- Si3C in P21/m: MS2 density of states within about 0.2 eV of the Fermi energy 0.133 states/eV per atom
- Fe2P in P-62m, spins ferromagnetic: GGA-PBEsol density of states within about 0.2 eV of the Fermi energy 1.138 states/eV per atom, spin polarization P close to the Fermi level -43.26 %, largest single-site spin moment (m$_{max}$) 2.063 μB; vs expt.: Fe2P (P-62m): ordered moment 1.7 μB (single crystal, for Fe, 77 K, polarized neutron diffraction at liquid-nitrogen temperature)
- Ir4AlGa3 in Im-3m: GGA-PBEsol (remark: doubtful) density of states within about 0.2 eV of the Fermi energy 0.337 states/eV per atom
- ordered PbSe$_{0.5}$S$_{0.5}$ in No. 115, on the lattice of Hg2SeS: DFT-LDA density of states within about 0.2 eV of the Fermi energy 0.309 states/eV per atom, average v$_F$ 4.988 10⁵ m/s